1. Ba2SrInN (P4/mmm): r²SCAN mass density 4.937 g/cm3, mean NN distance 2.936 Å, unit-cell edge length c 5.216 Å, average nearest-neighbor distance at the 6-coordinate N site 2.745 Å
2. BaMgAsBr (P4/nmm), under biaxial strain of +2% in the (110) plane, other dimensions fixed: DD-r²SCANH+SOC calculated lowest direct bandgap 2.453 eV
3. In3Al2As5 (R3m), +3% axial strain in the [0001] direction: MACE-MPA-0 (machine-learned potential) ΔE vs. the undeformed cell 6.646 meV/atom, uniaxial stress (tension positive) 2.624 GPa
4. GaAl2As2Sb (I-4m2): r²SCAN κ_l,avg (300 K) 35.86 W m-1 K-1, basal-plane (⊥ c) lattice thermal conductivity at T = 300 K 38.72 W m-1 K-1, isotropic average of the lattice thermal conductivity tensor at 300 K in the absence of isotopic disorder 36.60 W m-1 K-1
5. rock-salt ZrP: HSE (remark: doubtful: it includes the strain energy of another functional's geometry) E_f -1.5 eV atom⁻¹
6. BaSnV2O8 (P-3m1): r²SCAN lowest zone-centre optic mode frequency (negative when imaginary) -53.35 1/cm
7. Ca2SnPb3Te6 (C2): r²SCAN calculated electronic band gap 1.2 eV
8. TiNi2Al (P63/mmc): HSE (remark: doubtful: it includes the strain energy of another functional's geometry) E_f -0.6 eV atom⁻¹
9. CaAl2Se4 (I422): HLE17 hole effective mass m_h* harmonically averaged over directions 1.258 m_0
10. NaZnSH (R-3m): GGA-PBEsol (remark: without LO-TO splitting) highest Γ-point phonon frequency 1630 1/cm
11. Ca2Cu2SbAs (P-6m2): GGA-PBEsol (remark: without LO-TO splitting) highest Γ-point phonon frequency 243 1/cm
12. K2RbYI6 (R3): r²SCAN (remark: without LO-TO splitting) highest Γ-point phonon frequency 156 1/cm
13. MgCdSn2As4 (I-4): LDA calculated electronic band gap 0.1 eV
14. VZnBr4 (C2/m): HSE06+D3(BJ) (remark: not the ground state) calculated electronic band gap 2.9 eV
15. SrO (P63/mmc): MN12-SX calculated lowest direct bandgap 4.167 eV; vs lab value: SrO (NaCl type, Fm-3m): smallest direct gap 5.79 eV (single crystal, 2 K, direct gap at X point)
16. AgCuTl2Te4 (I-4): GGA-PBEsol E_f -0.1 eV atom⁻¹
17. C49 ZrSi2, -3% axial strain in the [100] direction: r²SCAN lowest zone-centre optic mode frequency (negative when imaginary) 153.7 1/cm
18. B1 CdSe, under biaxial strain of +1.2% in the (110) plane: GGA-PBEsol volume per atom 23 Å^3/atom; vs lab value: unstrained CdSe (P63mc): volume 28.05 Å³/atom (diffraction)
19. Ba2HfSe4 (I4/mmm): PET-OMAD-S+D3(BJ) (machine-learned potential) lowest zone-centre optic mode frequency (negative when imaginary) 36.16 1/cm
20. In4AsPSb2 (Cm): r²SCAN As–neighbour distance averaged over the 4 closest atoms 2.660 Å, P–neighbour distance averaged over the 4 closest atoms 2.603 Å
21. Cs2SrPb2Se2S2 (C2/m): GGA-PBEsol calculated lowest direct bandgap 1.375 eV
22. TiMoN2 (P312): r²SCAN-L E_f -1.1 eV atom⁻¹
23. Cs2NaGaI4 (P2/m): vdW-DF3-opt1 volume per atom 43 Å^3/atom
24. SrZrO3 (R-3): HSE volume per atom 15 Å^3/atom; vs lab value: SrZrO3 (Pnma): volume 13.79 Å³/atom (diffraction)
25. La2PdIrIn4 (Amm2): r²SCAN electronic density of states near the Fermi level (within about 0.2 eV) 0.622 states/eV per atom
26. LaHfNi (P4/nmm): r²SCAN+rVV10 electronic density of states near the Fermi level (within about 0.2 eV) 0.772 states/eV per atom
27. OsRuP4 (P2/m): HSE calculated lowest direct bandgap 1.848 eV
28. Li3SbTe4 (I-42m): HSE calculated lowest direct bandgap 1.685 eV
29. Ba2CaWO6 (C2/m), -2% axial strain in the [001] direction: r²SCAN ΔE vs. the undeformed cell 3.105 meV/atom, uniaxial stress (tension positive) -3.365 GPa
30. WTaRh6 (P-6m2): HSE12 electronic density of states near the Fermi level (within about 0.2 eV) 0.443 states/eV per atom
31. K4OBrI (I4mm): optB88-vdW E_f -1.8 eV atom⁻¹
32. HgCaC4N4S4 (I-4): GGA-PBEsol electron effective mass m* 1.66 m_0